Sc3Pd2Zn3 (P-62m) by PET-OMAD-S (machine-learned potential) => cell volume per atom 17.5 Å³ per atom
tetragonal strontium antimonide Sr2Sb (I4/mmm) by LDA => cell volume per atom 34.4 Å³ per atom [observed: volume 36.29 Å³/atom (diffraction)]
monoclinic Ba6S5Te (C2/m) by PBEsol => cell volume per atom 33.3 Å³ per atom
zinc-blende MgSe (F-43m) by SCAN => cell volume per atom 26.1 Å³ per atom
Pb4Hg2Se5Te (P-3m1) by BEEF-vdW => cell volume per atom 29.9 Å³ per atom
tetragonal CoAuIn4 intermetallic (P4/mmm) by optB88-vdW => cell volume per atom 22.1 Å³ per atom
trigonal RuSrTeO6 (P312), [0001] axis strained uniaxially by -1.6% by MACE-MPA-0+D3(BJ) (machine-learned potential) => cell volume per atom 14.3 Å³ per atom
rhombohedral Hg5S3SeTe (R3m) by PET-OMat-S (machine-learned potential) => cell volume per atom 29.6 Å³ per atom
orthorhombic HgGeSe (Pmn21) by PBEsol => cell volume per atom 24.8 Å³ per atom
orthorhombic Hg4Se3S (Amm2) by PET-OMat-S (machine-learned potential) => cell volume per atom 31.5 Å³ per atom
9R Cu by CHGNet 0.3.0 (machine-learned potential) => cell volume per atom 11.8 Å³ per atom [observed: Cu (Fm-3m): volume 11.81 Å³/atom (diffraction)]
tetragonal TaVCu6Zn4 intermetallic (I4/mmm), under 15 GPa by r2SCAN+SOC => cell volume per atom 11.8 Å³ per atom
Ag5Cu (P4/mmm) by PBEsol => cell volume per atom 15.8 Å³ per atom
CsRbK2Cl4 (P2/m) by WC => cell volume per atom 33.9 Å³ per atom
trigonal B3PAsSb (P3m1) by MACE-MPA-0 (machine-learned potential) => cell volume per atom 14.7 Å³ per atom
monoclinic PbCaTeBr2 (P2/m) by rVV10 => cell volume per atom 34.2 Å³ per atom
monoclinic strontium zinc phosphide Sr3Zn2P4 (C2/m) by r2SCAN => cell volume per atom 22.9 Å³ per atom
trigonal SnHf2S2Se4 (P3m1) by rVV10 => cell volume per atom 25.2 Å³ per atom
cubic FeCaSrBaSe6 (F-43m) by HSE06 => cell volume per atom 27.7 Å³ per atom
trigonal AlGa2PSb2 (P3m1), +2% (10-10) biaxial strain by HSE06 => cell volume per atom 26.9 Å³ per atom
triclinic Sn2HgZnP3Sb (P1) by r2SCAN => cell volume per atom 26.0 Å³ per atom
rhombohedral SnInAlSrO6 (R3) by r2SCAN => cell volume per atom 14.4 Å³ per atom
InGa2B2As5 (R3m), at 6 GPa by HSE06 => cell volume per atom 18.8 Å³ per atom
rhombohedral copper indium telluride CuInTe2 (R3m) by PBEsol => cell volume per atom 29.4 Å³ per atom [observed: CuInTe2 (I-42d): volume 29.33 Å³/atom (diffraction)]
trigonal TeS2 (P-3m1) by PET-OMAD-S+D3(BJ) (machine-learned potential) (remark: doubtful: it relaxed to a cell whose proportions differ from the given one's by over 8%) => cell volume per atom 21.9 Å³ per atom
trigonal WNbSiC3 (P3m1), -1.6% (10-10) biaxial strain by PET-OMat-S (machine-learned potential) => cell volume per atom 12.4 Å³ per atom
L12 Pt3Ti by MACE-MPA-0 (machine-learned potential) => cell volume per atom 15.3 Å³ per atom [observed: volume 14.80 Å³/atom (diffraction)]
monoclinic InB3Sb4 (Cm) by PBEsol => cell volume per atom 21.3 Å³ per atom
tetragonal TaNb2W3 intermetallic (P4/mmm) by vdW-DF2 => cell volume per atom 18.0 Å³ per atom
rhombohedral Cd2YSbO6 (R3) by MACE-MPA-0 (machine-learned potential) => cell volume per atom 13.6 Å³ per atom
orthorhombic lead titanium oxide PbTiO3 (Imma) by r2SCAN => cell volume per atom 13.2 Å³ per atom [observed: PbTiO3 (P4mm): volume 12.63 Å³/atom (diffraction)]
tetragonal MgLa2Y intermetallic (P4mm) by PBEsol => cell volume per atom 30.7 Å³ per atom